First-principles data

Q: What does HSE06@PBE give for Mg3ZnO4 (Pm-3m)?
A: The calculated maximum gap around the Fermi energy is 4.267 eV and the calculated energy separation between the highest filled and lowest empty states is 4.267 eV.

Q: What does PBE give for a neutral Mo self-interstitial ($\mathrm{Mo_{i}}$) in Ba$_{2}$MnMoO$_{6}$ (I4/mmm) (30-atom cell, μ$_{i}$ = μ$_{i}$(pure element)) (remark: doubtful)?
A: The formation energy is 4.6 eV.

Q: What does LDA give for the (110) thortveitite-type indium germanate surface (C2/m) (15.9 Å slab) (remark: doubtful: it includes the strain energy of another functional's geometry)?
A: The surface formation energy is 1.3 J/m2.

Task: estimate the PET-OMat-S (machine-learned potential) result for a neutral Zn vacancy (site 1 of 5) in Mg2Zn5O7 (R3m) (42-atom cell, from the pure elements).
Answer: formation energy 5.3 eV

Task: estimate the PET-OMat-S (machine-learned potential) result for CdSSe$_{2}$Te$_{2}$Zn$_{4}$ (Cm).
Answer: polycrystalline shear modulus in the Voigt-Reuss-Hill approximation 22.68 GPa, VRH Young's modulus 58.89 GPa, Γ-point frequency of the computational cell's topmost phonon branch 273.7 cm^-1, alloy formation enthalpy from the Cm parent compounds Zn$_{5}$SSe$_{2}$Te$_{2}$ and Cd$_{5}$SSe$_{2}$Te$_{2}$ 3.150 meV/atom, Poisson's ratio from the Hill-averaged bulk and shear moduli 0.298 and polycrystalline longitudinal elastic wave velocity v$_{l}$ 3.909 km s⁻¹

Task: estimate the GW (G0W0@PBE) result for MoSeTe$_{3}$W (P3m1) (remark: doubtful).
Answer: calculated band gap E$_{g}$ 1.0 eV

Task: estimate the PBEsol result for the (100) AuO$_{2}$Rb surface (Cmcm) (9.4 Å slab).
Answer: mean nearest-neighbor separation 2.183 angstrom, separation of the film's two opposite outermost atomic planes 7.129 angstrom and shortest nearest-neighbor distance 2.002 angstrom

Task: estimate the GFN1-xTB (tight binding) result for B substituting for C in Ge7C (P-43m) (1 in 4).
Answer: near-Fermi-level density of states (DOS, window half-width ≈ 0.4 eV) 0.155 states/eV per atom

Q: What does PBEsol give for HfScSi (P6$_{3}$/mmc)?
A: The a is 4.662 angstrom, the c is 5.738 angstrom, the crystal density is 7.736 g/cm^3, the mean nearest-neighbor separation is 2.751 angstrom and the shortest nearest-neighbor distance is 2.691 angstrom.

Q: What does PBE+D3(BJ) give for an isolated sheet of S$_{3}$Sb$_{4}$Te$_{3}$ (Cm) (2 layers thick)?
A: The cleaving energy is 0.4 J/m2.

Task: estimate the PET-OMat-S+D3(BJ) (machine-learned potential) result for Nb substituting for W (site 1 of 4) in WSeTe (P3m1) (1 in 12).
Answer: energy of substitution -1.3 eV

Task: estimate the LDA result for δ-WN (P-6m2).
Answer: near-Fermi-level density of states (DOS, window half-width ≈ 0.4 eV) 0.486 states/eV per atom

Q: What does MACE-MPA-0 (machine-learned potential) give for the (10$\bar{1}$0) face of InTe (indium monotelluride) (P6$_{3}$/mmc) (15.0 Å slab)?
A: The surface formation energy is 0.2 J/m2.

Q: What does HSE06@PBE give for the (001) Hf$_{2}$OS$_{3}$ surface (P2$_{1}$) (6.6 Å slab)?
A: The conduction band minimum below the vacuum level is 3.8 eV.

Q: What does PBEsol give for a Sn substitutional on Al ($\mathrm{Sn_{Al}}$) in AlNaSi (P4/nmm) (1 in every 8 substituted)?
A: The energy of substitution is 0.8 eV.

Task: estimate the r2SCAN+D3(BJ) result for a neutral S vacancy (site 1 of 3) in Bi2Sb2S3Te3 (Cm) (30-atom cell, from the pure elements).
Answer: formation energy 2.1 eV

Q: What does MACE-MPA-0 (machine-learned potential) give for MgS$_{2}$Zn (P$\bar{4}$m2)?
A: The alloy formation enthalpy from the F$\bar{4}$3m parent compounds ZnS and MgS is 11.11 meV/atom.

Q: What does PBE+D3(BJ) give for a Sn substitutional on Al ($\mathrm{Sn_{Al}}$) (site 1 of 5) in Al$_{5}$InP$_{6}$ (P1) (1 in every 10 substituted)?
A: The calculated maximum gap around the Fermi energy is 1.081 eV and the calculated energy separation between the highest filled and lowest empty states is 0.000 eV.

Task: estimate the PBE result for an Al substitutional on Ti ($\mathrm{Al_{Ti}}$) in N$_{4}$ScTi$_{3}$ (Pm$\bar{3}$m) (1 in every 12 substituted).
Answer: a 4.304 angstrom, average distance from the dopant site to its 6 nearest neighbors 2.093 angstrom and change in cell volume per atom -0.481 %

Q: What does PET-OMat-S (machine-learned potential) give for GaLaSb$_{2}$ (C222$_{1}$)?
A: The heat of formation is -0.7 eV per atom.

Task: estimate the PBEsol result for the (11$\bar{2}$0) AlAuGa surface (R$\bar{3}$m) (4.3 Å slab).
Answer: mean nearest-neighbor separation 2.584 angstrom, separation of the film's two opposite outermost atomic planes 2.244 angstrom and shortest nearest-neighbor distance 2.556 angstrom

Task: estimate the r2SCAN result for the (110) rock-salt scandium phosphide surface (Fm$\bar{3}$m) (9.3 Å slab).
Answer: near-Fermi-level density of states (DOS, window half-width ≈ 0.2 eV) 0.296 states/eV per atom

Experiment gives MnS (Fm-3m) a volume of 17.82 Å³/atom (diffraction).
Task: estimate the PBEsol result for MnS (Fm-3m) (remark: not the ground state).
Answer: mean atomic volume 15 Å³/atom

Task: estimate the LDA result for Al$_{5}$GaN$_{6}$ (P31m).
Answer: calculated band gap E$_{g}$ 3.8 eV

Q: What does PBEsol give for the (001) face of InBi (indium bismuthide) (P4/nmm) (9.8 Å slab) (remark: doubtful)?
A: The near-Fermi-level density of states (DOS, window half-width ≈ 0.2 eV) is 0.324 states/eV per atom.

Task: estimate the PBE result for Na3LiF4 (Pm-3m).
Answer: average ε$_{∞}$ 1.898, polarization-averaged long-wavelength refractive index 1.378 and optical anisotropy Δn (n$_{e}$ − n$_{o}$) 0.000

Q: What does PW91 give for an isolated sheet of As$_{2}$Se$_{3}$ (arsenic(III) selenide) (C2/m) (2 layers thick)?
A: The valence band maximum below the vacuum level is 5.2 eV.

Q: What does PBEsol give for In3Ga2P4As (Imm2) (remark: without LO-TO splitting)?
A: The ω$_{max}$(Γ) is 343 cm^-1.

Task: estimate the LAK result for the (100) surface of Ru2Sb2TeS (P21) (11.9 Å film).
Answer: conduction band minimum below the vacuum level 4.6 eV

Experimentally, undoped Ba2CaWO6 (I4/m) has an optical gap of 3.6 eV (at room temperature, from the onset of optical absorption).
Task: estimate the PW91 result for a K substitutional on Ba ($\mathrm{K_{Ba}}$) in Ba$_{2}$CaWO$_{6}$ (barium calcium tungstate) (I4/m) (1 in every 6 substituted).
Answer: calculated maximum gap around the Fermi energy 2.918 eV and calculated energy separation between the highest filled and lowest empty states 0.000 eV

Q: What does AM05 give for GeHfO$_{8}$SiZr (Pmmm)?
A: The heat of formation is -2.6 eV per atom.

Q: What does HSE06@PBE give for the (010) surface of AlNbO4 (Cmmm) (12.9 Å film)?
A: The valence band maximum below the vacuum level is 8.2 eV.